DFT results

| Crystal | Space group | Theory | Remark | Atomic volume [Å³ per atom] | experimental value |
|---|---|---|---|---|---|
| Hg3Se2Br2 | C2/m | DFT (PBE) | - | 32 | volume = 28.79 Å³/atom (diffraction) |
| B2 RuAl | Pm-3m | PBE+D3 | - | 13 | volume = 13.39 Å³/atom (diffraction) |
| bytízite (Cu3SbSe3) | - | RPBE | - | 22 | volume = 20.70 Å³/atom (diffraction) |
| CaZn2 | Imma | PBEsol, at 300 K with vibrations, on the crystal relaxed again in that | - | 20 | - |
| barium nickel tetrafluoride (BaNiF4) | Cmc21 | PBE+U | - | 15 | volume = 14.59 Å³/atom (296 K, diffraction) |
| CeMoO4Cl | Pc | DFT (PBEsol) | - | 15 | volume = 15.71 Å³/atom (297 K, diffraction) |
| YbFe2O4 | R-3m | vdW-DF2 | - | 13 | volume = 12.33 Å³/atom (diffraction) |
| tetravanadium heptoxide (V4O7) | P-1 | rVV10 | - | 10 | volume = 9.82 Å³/atom (diffraction) |
| orthophosphoric acid (H3PO4) | P21/c | revTPSS | it relaxed far from the starting structure | 12 | volume = 9.12 Å³/atom (295 K, diffraction) |
| defect chalcopyrite CdIn2Te4 | I-4 | DFT (r2SCAN) | - | 36 | volume = 34.10 Å³/atom (diffraction) |
| β-Ti3Au | - | DFT (LDA) | - | 16 | volume = 16.54 Å³/atom (diffraction) |
| palladium thiophosphate (Pd3P2S8) | P-3m1 | AM05 | - | 26 | volume = 22.54 Å³/atom (diffraction) |
| sillenite-type Bi12TiO20 | - | r2SCAN+D3 | - | 16 | volume = 16.09 Å³/atom (293 K, diffraction) |
| zirconium triselenide (ZrSe3) | P21/m | r2SCAN+rVV10 | - | 24 | volume = 23.89 Å³/atom (diffraction) |
| niobium tin carbide MAX phase | - | PBE+D3 | - | 16 | - |
| WAl4 | Cm | DFT (r2SCAN) | - | 16 | - |
| uranium trisilicide (USi3) | Pm-3m | revTPSS | - | 16 | volume = 16.36 Å³/atom (diffraction) |
| Heusler Ru2MnSi | - | revPBE+D3 | - | 12 | - |
| quartz-type gallium orthoarsenate | - | RPBE | - | 15 | volume = 13.61 Å³/atom (173 K, diffraction) |
| pyrite-type PtSb2 | Pa-3 | RPBE | - | 24 | volume = 22.28 Å³/atom (diffraction) |
| A15 V3Si | Pm-3n | optB86b-vdW | - | 13 | volume = 13.30 Å³/atom (diffraction) |
| rock-salt AgCl | Fm-3m | DFT (r2SCAN) | - | 21 | volume = 21.33 Å³/atom (diffraction) |
| hawleyite (cadmium(II) sulfide) | - | revPBE | - | 27 | volume = 24.81 Å³/atom (diffraction) |
| jamesonite (Pb4FeSb6S14) | - | HSE06+D3 | D3 may have made this false | 23 | volume = 24.27 Å³/atom (296 K, diffraction) |